DFT results

crystal, symmetry, system, expt., functional, computed min. direct gap [eV]
HfTiO4, P-4m2, on the lattice of HfZrO4, -, HSE06+D3(BJ), 3.773
ZrO₂, Pca2₁, "biaxial ε∥ = +1%, (001) plane", "unstrained ZrO2 (monoclinic, P21/c): smallest direct gap 5.3 eV (electron energy loss spectroscopy)", HSE06@PBE, 6.082
BAl7N8, P3m1, -, -, HSE06@PBE, 5.228
MgZnW2O8, P2, +3% biaxial strain in the (001) plane, -, PBE, 3.132
cubic perovskite SrTiO₃, -, -, "smallest direct gap 3.77 eV (cubic perovskite, single crystal, 300 K, spectroscopic ellipsometry)", GW (G0W0@PBE), 3.674
LiAgClBr, P4/mmm, "biaxial ε∥ = -2.4%, (100) plane", -, PBEsol, 3.110
Zr₃Si₃N₈, R3, -, -, HSE06@PBE, 3.790
Ca₃TiO₅, I4/mcm, -, -, PBEsol, 2.931
Cd2Zn3S4Se, R3m, -2.4% biaxial strain in the (0001) plane, -, PBE, 0.532
rhombohedral In₂O₃, -, "biaxial ε∥ = -1%, (0001) plane", "unstrained In2O3 (cubic, Ia-3): band gap 2.8 eV (direct)", HSE06@PBE, 2.459
BaCaTi₂O₆, P4/mmm, "biaxial ε∥ = +0.5%, (001) plane", -, HSE06+D3(BJ), 3.554
ordered Hf₀.₅Zr₀.₅Se₂, P4̄m2, -, -, HSE06@PBE, 1.200